Calculated properties

Within DFT-PBEsol, B2 LaMg (Pm$\bar{3}$m, #221) is found to have a mean atomic volume of 29.8 A^3/atom. Experiment gives LaMg (Pm-3m) a volume of 31.17 Å³/atom (diffraction).

hafnium copper aluminum silicide (Hf$_3$CuAl$_3$Si$_2$) (P$\bar{6}$2m, #189) was studied in DFT-PBEsol, where its E$_{form}$ equals -0.58 eV per atom.

Within DFT-PBEsol, intermetallic YAu$_2$Al (Fm$\bar{3}$m, #225) (remark: doubtful) is found to have a Fermi velocity averaged over the Fermi surface of 7.871 10⁵ m/s.

NdPt2 (Fd-3m) was studied in MS-B86bl, where its E$_{form}$ equals -1.03 eV per atom. As measured, NdPt2 (Fd-3m) has a formation enthalpy of -293.8 kJ/mol, or -1.015 eV/atom (powder, direct synthesis calorimetry).

yttrium scandium fluoride (YScF$_6$) (Fm$\bar{3}$m, #225) was studied in mBEEF, where its mean atomic volume equals 18.7 A^3/atom.

Within DFT-r2SCAN, Zn$_3$Co$_6$Si$_2$Ge (Cmmm, #65) (+1% (001) biaxial strain) is found to have a mean atomic volume of 11.1 A^3/atom.

indium gallium aluminum antimonide (In$_3$GaAlSb$_5$) (Cm, #8) was studied in DFT-HSE06, where its E$_{form}$ equals -0.24 eV per atom.

Within DFT-r2SCAN, AlGeO$_3$ (P$\bar{3}$1m, #162) (pressurized to 10 GPa) is found to have a mean atomic volume of 11.0 A^3/atom.

intermetallic CaPtCu$_4$ (P$\bar{6}$m2, #187) was studied in HISS+SOC, where its calculated bandgap energy equals 0.00 eV.

Within HSEsol, alpha-IrV (-1% uniaxial deformation along [100]) (remark: without LO-TO splitting) is found to have an ω$_{max}$(Γ) of 407 1/cm.

Within HISS, intermetallic TiNb (I4/mmm, #139) is found to have an average DOS within approximately ±0.2 eV of the Fermi level of 1.269 states/eV per atom.

Ag$_2$B$_2$SSe$_3$ (C2, #5) was studied in DFT-PBEsol, where its bulk elastic modulus equals 85 GPa.